Crystal, Space group, Case, Functional, Remark, Result, measured
Fe2CuCo2NiGa2, P-4m2, -, PBEsol, without LO-TO splitting, highest Γ-point phonon frequency 285 cm^-1, -
beta-Co, -, -, MEAM (force field), -, compression modulus 195 GPa, bulk modulus 187 GPa (fcc)
Ta-W-Mo compound Ta3W3Mo2, Cmm2, -, PBEsol, -, ΔHf -0.06 eV atom⁻¹, -
MgHgZnTe3 (magnesium mercury zinc telluride), Imm2, -, DD-r2SCANH, -, calculated bandgap 1.61 eV, -
hcp Ru, P63/mmc, -1.5% uniaxial strain along [11-20], LAK, -, mean atomic volume 13.9 Å³ per atom, unstrained Ru (P63/mmc): volume 13.55 Å³/atom (diffraction)
FeGe2 (iron germanide), I4/mcm, "+3% shear, axes [110] and [001]", AM05+SOC, -, D(E) averaged from about 0.2 eV below to about 0.2 eV above EF 0.519 states/eV per atom; largest single-site spin moment (m_max) 1.173 Bohr magnetons; largest absolute orbital contribution to an atom's magnetic moment 0.037 Bohr magnetons, "unstrained FeGe2 (I4/mcm): ordered moment 1 μB (for Fe, 4.2 K, approximate)"
PbGe4SiN8, I-4, -1.6% uniaxial strain along [001], PBEsol, -, "calculated direct gap Eg,dir 1.280 eV", -
NbCoSi (niobium cobalt silicide), F-43m, -, SevenNet-l3i5 (machine-learned potential), without LO-TO splitting, highest Γ-point phonon frequency 290 cm^-1, -
Cu2ZnGeS2Se2, P1, cell parameters taken from Cu2ZnSnS2Se2, r2SCAN, -, average nearest-neighbour interatomic distance 2.355 Å; ⟨d⟩ from the Ge site to its 4 NNs 2.371 Å, -
GaAl2Se3 (gallium aluminum selenide), C2/m, -, SevenNet-0+D3(BJ) (machine-learned potential), -, lowest zone-center optical phonon frequency (negative if imaginary) 34.72 cm^-1, -
RbK4CuAs2 (rubidium potassium copper arsenide), R-3m, -, r2SCAN, -, compression modulus 20 GPa, -
Ta-W-Mo compound Ta6WMo, Fmmm, -, MACE-MPA-0 (machine-learned potential), -, mean atomic volume 17.7 Å³ per atom, -
CsAgGeF6, P312, -, r2SCAN, -, calculated bandgap 3.46 eV, -
Sn3GeTe4, P2/c, -1.5% uniaxial strain along [001], MACE-MPA-0 (machine-learned potential), -, E_strain 0.847 meV atom⁻¹; uniaxial stress (tension positive) -0.567 GPa, -
SbSnPS6, R3, -, MACE-MPA-0 (machine-learned potential), -, mean atomic volume 22.2 Å³ per atom, -
La-Y-Ni-Ga compound LaYNi4Ga2, P-6m2, -, r2SCAN, -, compression modulus 94 GPa, -